First-principles data

We ran HSE06@PBE on ordered YTa0.5Nb0.5O4 (C2, #5) ((100) in-plane biaxial strain of -2.25%) and found that its computed band gap is 5.70 eV.

When Y2Al2GeSi (C2/m) (+3% biaxial strain in the (100) plane, other dimensions held) is calculated with PBE, the computed band gap is 0.00 eV.

When CsCl (Pm-3m, #221) is calculated with PBEsol, the computed band gap is 5.12 eV. In experiments on it, the band gap is 8.3 eV (CsCl type, mostly low-temperature values).

When Zn2SeTe (R3m) is calculated with HSE06@PBE, the computed band gap is 1.41 eV. Experimentally, ZnSe0.5Te0.5 (alloy, F-43m) has a band gap of 2.12 eV.

When MnCo (Pm-3m) (+3% biaxial strain in the (111) plane, other dimensions held) is calculated with SCAN, the computed band gap is 0.00 eV.

When Hg3Zn3STe5 (P3m1, #156) is calculated with HSE06, the computed band gap is 0.26 eV.

We ran GLLB-SC on Ga3AlN4 (P3m1) and found that its computed band gap is 4.03 eV. In the lab, Ga3AlN4 (alloy, P63mc) shows a band gap of 3.95 eV (film, 106 nm, 300 K, spectroscopic ellipsometry).

We ran LDA on ordered Cd0.5Hg0.5Co2O4 (F-43m, #216) and found that its computed band gap is 0.33 eV.

We ran HSE06 on ordered Ge0.25Si0.75O2 (C2/m, #12) ((010) in-plane biaxial strain of +2.25%) and found that its computed band gap is 5.35 eV.

When GaAl2N3 (Immm) is calculated with HSE06, the computed band gap is 4.08 eV. In experiments on GaAl2N3 (alloy, P63mc), the band gap is 4.87 eV (film, optical transmittance and reflectance).

When YScAl2N4 (Pmm2, #25) ((001) in-plane biaxial strain of -3%) is calculated with HSE03, the computed band gap is 1.47 eV.

When GeHf2N4 (R3m, #160) is calculated with HSE06@PBE, the computed band gap is 1.47 eV.